{"compound": "hexagonal Gd2O3", "space_group": "P-3m1", "method": "HSE", "E_form [eV per atom]": -3.51, "experimental value": "Gd2O3 (phase not stated): formation enthalpy = -1816 kJ/mol (from heat of combustion of Gd metal, per Gd atom)"}
{"compound": "Ba4BiBr5 (barium bismuth bromide)", "space_group": "P2/m, monoclinic", "method": "HSE", "calculated E_g [eV]": 2.05}
{"compound": "tetragonal Mg2CoH5", "method": "G0W0 from r2SCAN", "calculated E_g,dir − E_g (G0W0, no excitonic effects) [eV]": 1.28}
{"compound": "Fe-Ga compound Fe2Ga9", "space_group": "I4/mmm, tetragonal", "system": "transition: Néel", "method": "PBE force theorem", "θ_CW (magnetic force theorem) [K]": 91, "width of the magnon spectrum from force-theorem calculations [meV]": 127, "magnon velocity from the magnetic force theorem [km s⁻¹]": 28.3}
{"compound": "YCuTeSe", "space_group": "P3m1", "method": "HSE", "calculated E_g [eV]": 1.64}
{"compound": "La2Hg2O2Te3", "space_group": "I-4m2, tetragonal", "method": "r²SCAN", "E_form [eV per atom]": -1.88}
{"compound": "Fe-Co-Ga compound Fe6CoGa", "space_group": "P4/mmm, tetragonal", "method": "r²SCAN", "maximum local magnetic moment [μB]": 2.85, "saturation magnetic polarisation J_s [T]": 2.18, "unsigned degree of spin polarisation at E_F [%]": 12, "FM stabilisation energy against the most favourable competing order [meV per magnetic atom]": 193}
{"compound": "Li6Dy4S9 (lithium dysprosium sulfide)", "space_group": "R3m, rhombohedral", "method": "r²SCAN", "remark": "4f levels left out", "calculated E_g [eV]": 2.55}
{"compound": "AlPO4", "space_group": "C2, monoclinic", "method": "r²SCAN", "calculated minimum direct band gap [eV]": 6.42}
{"compound": "RbMn2CuP2 (rubidium manganese copper phosphide)", "space_group": "P4/nmm, tetragonal", "method": "r2SCAN+rVV10", "mean atomic volume [A^3/atom]": 19.0}
{"compound": "Li2CdZnSb2 (lithium cadmium zinc antimonide)", "space_group": "I-42d, tetragonal", "method": "r2SCAN+rVV10", "net spin moment [μB per atom]": 0.00}
{"compound": "FeTcF6", "space_group": "P-1", "method": "r2SCAN+U", "maximum local magnetic moment [μB]": 3.48, "saturation magnetic polarisation J_s [T]": 0.11, "FM stabilisation energy against the most favourable competing order [meV per magnetic atom]": -29}
{"compound": "CuNiCl3 (copper nickel chloride)", "space_group": "R-3c, rhombohedral", "method": "r²SCAN", "density [g cm⁻³]": 4.13, "energy relative to the most stable decomposition products [meV atom⁻¹]": 73, "cohesive energy E_c [eV per atom]": 3.30}
{"compound": "Sc2FeAlSi (scandium iron aluminum silicide)", "space_group": "C2/m, monoclinic", "method": "r²SCAN", "E_form [eV per atom]": -0.50}
{"compound": "NaAl3P2Se2", "space_group": "P-4m2, tetragonal", "method": "DD-r2SCANH with spin-orbit coupling", "calculated E_g [eV]": 3.13}
{"compound": "MnFeAsTe", "space_group": "Pmm2, orthorhombic", "method": "r2SCAN+rVV10", "calculated E_g [eV]": 0.00}
{"compound": "RbCuZrS3 (rubidium copper zirconium sulfide)", "space_group": "Cmcm, orthorhombic", "method": "GGA-PBE", "density [g cm⁻³]": 4.01, "energy relative to the most stable decomposition products [meV atom⁻¹]": -98, "cohesive energy E_c [eV per atom]": 4.57}
{"compound": "TlNi2Se3", "space_group": "R-3m", "method": "GGA-PBE", "density [g cm⁻³]": 6.86, "cohesive energy E_c [eV per atom]": 3.57}
{"compound": "Fe8Ga3Al", "space_group": "Imm2", "method": "r²SCAN", "density [g cm⁻³]": 7.57, "cohesive energy E_c [eV per atom]": 4.23, "density of states at the Fermi level [per eV per atom]": 0.464}
{"compound": "MgV3O4 (magnesium vanadium oxide)", "space_group": "I4/mmm, tetragonal", "method": "r2SCAN+U", "net spin moment [μB per atom]": 0.00}
{"compound": "Be2NiSiS4", "space_group": "Pmn2_1, orthorhombic", "method": "GGA-PBE", "E_form [eV per atom]": -0.63}
{"compound": "CdSeO3", "space_group": "R3c, rhombohedral", "method": "r²SCAN", "E_form [eV per atom]": -1.05, "experimental value": "CdSeO3 (phase not stated): formation enthalpy = -137.5 kcal/mol (298 K)"}
{"compound": "WPdP8 (tungsten palladium phosphide)", "space_group": "P-31c, trigonal", "method": "r²SCAN", "E_form [eV per atom]": -0.26}
{"compound": "β-MoO3", "space_group": "P2_1/c, monoclinic", "system": "non-spin-polarized", "method": "r2SCAN+U", "mean atomic volume [A^3/atom]": 13.2, "experimental value": "MoO3 (Pnma): volume = 12.69 Å³/atom (diffraction)"}